DFT results

## ordered Sc0.875In0.125N (space group Cmmm)
LDA results
calculated lowest direct bandgap: 0.310 eV

## β-RbCuC2
SG4 results
mean atomic volume: 24.8 Å3/atom
lab value: volume = 24.47 Å³/atom (diffraction)

## ordered La3AsSe1.5S0.5 (space group C2)
HSE06 results
calculated E_g: 0.00 eV

## TiSnS4 (space group P-3m1), +1.5% biaxial strain in the (0001) plane
SOGGA11-X results
calculated lowest direct bandgap: 3.065 eV

## RbAgPo (space group P4/nmm)
HSE06 results
remark: doubtful
directionally averaged hole effective mass (harmonic mean): 0.266 m₀

## Ru7Ir (space group Cmm2)
PBEsol results
remark: without LO-TO splitting
highest optical phonon frequency at Γ: 262 cm-1

## ordered Sc0.25Al0.75N (space group Amm2)
LAK results
mean atomic volume: 11.6 Å3/atom

## ZrSi2-type HfGe2
r2SCAN+SOC results
D(E) averaged from about 0.2 eV below to about 0.2 eV above E_F: 0.265 states/eV per atom

## AlGeTe2 (space group R-3m)
HSE06 results
θ_D^el: 270.8 K

## SrEuPt2Ge6 (space group Amm2)
PBEsol results
lowest ω_opt(Γ) (< 0 if imaginary): 68.87 cm-1

## Nb2S (space group P4/nmm), +3% uniaxial strain along [110], other dimensions held
r2SCAN+D3(BJ) results
lowest ω_opt(Γ) (< 0 if imaginary): 59.63 cm-1

## ordered Ta0.5Nb0.5Cr2 (space group F-43m)
PBEsol results
calculated E_g: 0.00 eV

## TaV3Mo4 (space group Pmmm)
PBEsol results
D(E) averaged from about 0.2 eV below to about 0.2 eV above E_F: 0.708 states/eV per atom
polycrystalline shear modulus in the Voigt-Reuss-Hill approximation: 78.48 GPa
aggregate Young's modulus Y (VRH): 212.5 GPa
VRH Poisson's ratio: 0.354
longitudinal wave speed c_L in a polycrystal: 5.839 km s⁻¹
transverse acoustic velocity v_T in polycrystalline form: 2.776 km s⁻¹

## W2CoIrNi2Si6 (space group Fmm2)
PBEsol results
longitudinal wave speed c_L in a polycrystal: 5.554 km s⁻¹
transverse acoustic velocity v_T in polycrystalline form: 2.726 km s⁻¹
θ_D^el: 375.8 K

## InS (space group Fm-3m)
r2SCAN+D3(BJ) results
mean atomic volume: 22.0 Å3/atom
lab value: InS (Pnnm): volume = 23.29 Å³/atom (diffraction)

## ordered ScSi1.5Ge0.5 (space group R-3m)
MACE-MPA-0 (machine-learned potential) results
remark: doubtful: the cell is unstable against strain in DFT
elastic tensor component C44: 26.76 GPa
VRH Poisson's ratio: 0.346
longitudinal wave speed c_L in a polycrystal: 5.345 km s⁻¹
transverse acoustic velocity v_T in polycrystalline form: 2.595 km s⁻¹
θ_D^el: 335.3 K

## InHBr (space group C2/m)
r2SCAN results
remark: without LO-TO splitting
highest optical phonon frequency at Γ: 4394 cm-1

## NaSrSb (space group F-43m)
r2SCAN results
ρ_calc: 3.461 g cm⁻³
average nearest-neighbor distance: 3.308 Å
a-axis lattice constant: 7.640 Å
mean bond length between the Sb site and its 8 nearest neighbours: 3.308 Å

## NbV5 (space group Cmmm)
PET-OMat-S (machine-learned potential) results
remark: without LO-TO splitting
highest optical phonon frequency at Γ: 264 cm-1

## Nb5In (space group P4/mmm), +3.6% biaxial strain in the (001) plane, other dimensions held
PET-OMat-S (machine-learned potential) results
lowest ω_opt(Γ) (< 0 if imaginary): 64.15 cm-1

## PbCdSn2Se4 (space group Pmmm)
r2SCAN+rVV10 results
remark: doubtful: it includes the strain energy of another functional's geometry
ΔH_f: -0.54 eV/atom

## Na2LiRhH6 (space group P-3m1)
AM05 results
directionally averaged hole effective mass (harmonic mean): 1.518 m₀
polycrystalline shear modulus in the Voigt-Reuss-Hill approximation: 13.96 GPa
aggregate Young's modulus Y (VRH): 33.59 GPa
elastic tensor component C11: 48.46 GPa
elastic tensor component C12: 9.41 GPa

## NaZn2AlTe4 (space group I-42m)
r2SCAN results
ε_s: 9.5

## HfSnO4 (space group Cmmm)
PBEsol results
lowest ω_opt(Γ) (< 0 if imaginary): 119.2 cm-1
direction-averaged lattice contribution to the thermal conductivity at 300 K: 30.73 W/m-K
Tr(κ_L)/3 at 300 K with zero isotopic mass variance: 31.29 W/m-K